Sb2Se3 (P21/c) / r2SCAN+rVV10 and r2SCAN / effective longitudinal optical phonon frequency: 20 meV
CaMg$_{2}$CrN$_{4}$ (Pmn2$_{1}$), at a temperature of 300 K / r2SCAN / phonon frequency at 50% of cumulative κ$_{lat}$ (grain size 100 nm): 101 1/cm / phonon frequency at 90% of cumulative κ$_{lat}$ (grain size 100 nm): 281 1/cm
Ti$_{2}$Pd$_{3}$ (Cmcm) / r2SCAN / s$_{11}$(0 K): 5.94 1/TPa / s$_{22}$(0 K): 6.21 1/TPa / s$_{33}$(0 K): 5.27 1/TPa / s$_{12}$(0 K): -2.50 1/TPa / s$_{13}$(0 K): -1.22 1/TPa / s$_{23}$(0 K): -1.99 1/TPa
NiCoF4 (Cmmm) / r2SCAN+U / F rms displacement from equilibrium along a, ⟨u_a²⟩^(1/2), at 298 K: 0.112 angstrom / b-axis RMS displacement of F at 298 K: 0.111 angstrom / F c-axis RMS displacement at 298 K: 0.086 angstrom
Cu2CdSiSe2S2 (Fmm2) / r2SCAN+SOC (remark: The undoped crystal's own electrons and holes change the coefficient by 10 μV/K or more up to 10¹⁸ per cm³ at 900 K, and the second set's often at heavier doping and lower temperature too. Those values hang on the gap, and on giving electrons and holes the same relaxation time. r2SCAN usually makes a gap too narrow. HSE06 gives these bands a gap of 1.86 eV) / intrinsic σ/τ at 600 K: 0.00017 ×10¹⁸ per Ω m s / intrinsic σ/τ at 900 K: 0.012 ×10¹⁸ per Ω m s
strontium tin oxide (Imma) / r2SCAN / optical dielectric constant: 3.97 / ionic dielectric constant: 13.0 / refractive index n: 1.99 / optical birefringence: 0.018 / normal-incidence reflectivity from ε$_{∞}$: 0.110 / high-frequency polarizability α$_{∞}$: 7.87 Å³ per formula unit
Rb$_{2}$NaVOF$_{5}$ (I4mm) / r2SCAN+U / O c-axis RMS displacement at 298 K: 0.087 angstrom / root mean square atomic displacement (O, ⊥ c, 298 K): 0.123 angstrom / F c-axis RMS displacement at 298 K: 0.125 angstrom / root mean square atomic displacement (F, ⊥ c, 298 K): 0.119 angstrom
CdIn4Sb4Se (R3m), at 300 K / r2SCAN+rVV10 / phonon frequency at 50% of cumulative κ$_{lat}$ (grain size 100 nm): 41 1/cm / phonon frequency at 90% of cumulative κ$_{lat}$ (grain size 100 nm): 97 1/cm
vanadium oxymonochloride (Pmmn), at a temperature of 600 K / r2SCAN+U+rVV10 / cubic anharmonic force as a percentage of the harmonic force at classical thermal displacements: 23 / percent 4-phonon contribution to τ⁻¹ of heat-carrying phonons: 26 / percentage of κ$_{lat}$ carried by phonon coherences: 3
loellingite iron diarsenide / r2SCAN / constant-volume specific heat capacity at 298 K: 0.327 J g⁻¹ K⁻¹
scandium(III) fluoride (R-3c) / r2SCAN (remark: without LO-TO splitting) / highest-frequency Γ mode without LO–TO splitting: 637 1/cm [observed: ScF3 (Pm-3m): highest zone-centre phonon 520 cm⁻¹ (powder, infrared absorption band)]
Mn$_{3}$SiO$_{4}$F$_{2}$ (Pnma) / r2SCAN+U / volume: 12.1 Å³ per atom